Simulation summary

At the HSE06+D3(BJ) level, monoclinic ScSbSe3 (#11) (+1% uniaxial strain along [100]) shows a volume of 24.9 Å³/atom.

According to HSE12, L12 ScIr3 (Pm-3m) has a volume of 14.9 Å³/atom.

According to HSE12, LaSc3S4 (Pm-3m) (-0.75% biaxial strain in the (001) plane) has a volume of 19.6 Å³/atom.

At the r2SCAN+D3(BJ)-ATM+SOC level, trigonal MgTiCu2Ga2 (#164) shows a volume of 14.9 Å³/atom.

According to MACE-MPA-0 (machine-learned potential), trigonal Sr3FeNb2O9 (#164) has a volume of 13.5 Å³/atom.

As measured, unstrained Sr2VO4 (I4/mmm) has a volume of 13.22 Å³/atom (diffraction). At the PBEsol level, K2NiF4-type Sr2VO4 (+3% biaxial strain in the (001) plane) shows a volume of 13.3 Å³/atom.

At the r2SCAN level, tetragonal TiNb2CN2 (#107) shows a volume of 10.6 Å³/atom.

According to PBEsol, tetragonal ZrSc3Au4 (#107) has a volume of 19.5 Å³/atom.

At the PBEsol level, tetragonal Ag2Rh5 (#139) (+2% uniaxial strain along [001]) shows a volume of 14.5 Å³/atom.

At the HSE06 level, MoNi3Al2 (P4/mmm) shows a volume of 12.0 Å³/atom.

At the PBEsol level, ZnZrF6 (R-3) (-0.8% uniaxial strain along [0001]) shows a volume of 16.2 Å³/atom.

According to MACE-MPA-0 (machine-learned potential), AuInAg (R-3m) has a volume of 23.2 Å³/atom.

According to HSE06, rhombohedral PtGe4S2Se3 (#160) has a volume of 20.1 Å³/atom.

At the r2SCAN+SOC level, LaPdGaN (P4/nmm) shows a volume of 17.6 Å³/atom.

At the r2SCAN level, Sc3RhNi2 (P4/mmm) shows a volume of 15.9 Å³/atom.

According to optB86b-vdW, cubic ordered Mg0.25Hg0.75Te (#215) has a volume of 35.2 Å³/atom.